Q: What does GW (G0W0@PBEsol) give for a sheet of AsSeCl (space group P21/m) (1 layer)?
A: The computed lowest direct bandgap is 2.527 eV.

Q: What does DFT-HSE06 give for ordered Si₀.₅Sn₀.₅ (space group P4₃22, No. 95)?
A: The computed lowest direct bandgap is 0.520 eV.

Q: What does OFR2 give for the TlIO₄ (001) surface (space group I4₁/a, No. 88) (film 12.6 angstroms in thickness)?
A: The computed lowest direct bandgap is 2.648 eV.

Task: estimate the DFT-HSE06 result for the Ca₂Ni₃O₈ (110) surface (space group C2/m, No. 12) (film 5.0 angstroms in thickness).
Answer: computed lowest direct bandgap 1.986 eV

Task: estimate the HISS result for a sheet of SrHI (space group P4/nmm) (2 layers).
Answer: computed lowest direct bandgap 5.190 eV

Q: What does DFT-r2SCAN give for the SrMgSn (010) surface (space group Pnma, No. 62) (film 9.7 angstroms in thickness)?
A: The computed lowest direct bandgap is 0.300 eV.

Q: What does r2SCAN+D3(BJ) give for a freestanding sheet of HfSnS₄ (space group Pmc2₁, No. 26) (thickness of 2 layers)?
A: The computed lowest direct bandgap is 1.375 eV.

Q: What does r2SCAN+D3(BJ)+SOC give for a freestanding sheet of Bi₃InSb₂Te₉ (space group Cm, No. 8) (thickness of 2 layers)?
A: The computed lowest direct bandgap is 0.331 eV.

Task: estimate the HISS result for the LaCuO₃ (100) surface (space group Pbcm, No. 57) (film 8.0 angstroms in thickness).
Answer: computed lowest direct bandgap 2.853 eV

Q: What does HISS give for the (100) surface of perovskite YGaO3 (space group Pnma) (11.1 Å film)?
A: The computed lowest direct bandgap is 5.188 eV.

Q: What does DFT-HSE06 give for Cu₂ZnI₄ (space group I-42m, No. 121)?
A: The computed lowest direct bandgap is 3.074 eV.
In experiments on Cu2ZnI4 (I-42m), the band gap is 3.1 eV (film, optical absorption).

Task: estimate the DFT-HSE06 result for TaRuAu (space group I4mm).
Answer: computed lowest direct bandgap 0.806 eV

Task: estimate the HISS result for the CuBiO₃ (001) surface (space group P2₁/c, No. 14) (film 16.7 angstroms in thickness).
Answer: computed lowest direct bandgap 2.569 eV

Task: estimate the DFT-HSE06 result for the BaZrP₂ (11-20) surface (space group R-3m, No. 166) (film 7.8 angstroms in thickness).
Answer: computed lowest direct bandgap 0.889 eV

Q: What does DFT-PBEsol give for CdZn3S4 (space group R3m)?
A: The computed lowest direct bandgap is 1.521 eV.
Experimentally, Cd0.25Zn0.75S (alloy, P63mc) has a band gap of 3.2 eV (film, optical absorption).

Q: What does DFT-HSE06 give for the (11-20) surface of InAl4P3Sb2 (space group R3m) (4.1 Å film)?
A: The computed lowest direct bandgap is 2.546 eV.

Q: What does rVV10 give for a sheet of InGaSe3 (space group C2/m) (2 layers)?
A: The computed lowest direct bandgap is 0.524 eV.

Q: What does HSEsol give for the ordered Mg₀.₂Zn₀.₈Se (100) surface (space group I-4, No. 82) (film 9.0 angstroms in thickness)?
A: The computed lowest direct bandgap is 2.164 eV.

Q: What does DFT-HSE06 give for the ordered SrZr₀.₅Ti₀.₅O₃ (100) surface (space group I4/m, No. 87) (film 5.6 angstroms in thickness)?
A: The computed lowest direct bandgap is 5.085 eV.

Task: estimate the HISS result for the (100) surface of CdZn2O3 (space group I-4m2) (9.9 Å film).
Answer: computed lowest direct bandgap 2.737 eV

Q: What does TASK give for the hexagonal diamond Si (10-11) surface (space group P6₃/mmc, No. 194) (H-terminated 13.2 Å slab)?
A: The computed lowest direct bandgap is 1.557 eV.
Measurements on bulk Si (Fd-3m) find a smallest direct gap of 3.4 eV (300 K).

Task: estimate the DFT-HSE06 result for ordered GeSe₀.₅Te₀.₅ (space group Pmc2₁, No. 26).
Answer: computed lowest direct bandgap 1.198 eV

Task: estimate the HISS result for a freestanding sheet of CaOCl (space group C2/m, No. 12) (1-layer).
Answer: computed lowest direct bandgap 6.542 eV and harmonic average of the effective mass of holes over crystal directions 1.602 m0

Q: What does DFT-HSE06 give for the ordered Si₀.₅Ge₀.₅ (100) surface (space group C2, No. 5) (H-terminated 7.9 Å slab)?
A: The computed lowest direct bandgap is 2.758 eV.